DFT results

At the HSE06 hybrid DFT level, monoclinic Cd3Hg3Se2S4 (space group Cm) shows a theoretical band gap of 1.0 eV.
At the MS0 level, orthorhombic Au3In (space group Pmmn) shows a theoretical band gap of 0.0 eV.
Experiment gives SrO (Fm-3m) a band gap of 5.8 eV. At the TASK level, zinc-blende strontia shows a theoretical band gap of 4.9 eV.
At the PBEsol+D3 level, BeZnSe2 (space group P-4m2) (-2% uniaxial strain along [001]) shows a theoretical band gap of 2.3 eV.
According to HSE06 hybrid DFT, trigonal Sc2O2Se (space group P-3m1) (-3% axial strain along [0001] at fixed cross-section) has a theoretical band gap of 2.4 eV.
At the HSE06 hybrid DFT level, monoclinic Rb2NaLi3H6 (space group C2) shows a theoretical band gap of 3.7 eV.
At the mBJ level, stannite Cu2HgSiTe4 (+3% biaxial strain parallel to (110), zero out-of-plane strain) shows a theoretical band gap of 0.2 eV.
At the RS-DDH level, BaSrCa2As2O (space group I4mm) (on the lattice of BaSrCa2Sb2O) shows a theoretical band gap of 1.8 eV.
According to HSE06 hybrid DFT, cubic Sr6AlFeO2 (space group Fm-3m) (-1% uniaxial deformation along [111]) has a theoretical band gap of 0.0 eV.
According to rVV10, MnFeSe2 (space group P-4m2) has a theoretical band gap of 0.0 eV.
At the PBEsol+SOC level, rhombohedral Ba2Ag (space group R-3m) shows a theoretical band gap of 0.0 eV.
As measured, unstrained CuCNS (P63mc) has a band gap of 3.6 eV. According to HSE06 hybrid DFT, CuCNS (space group P63mc) (+1% biaxial strain in the (10-10) plane) has a theoretical band gap of 3.2 eV.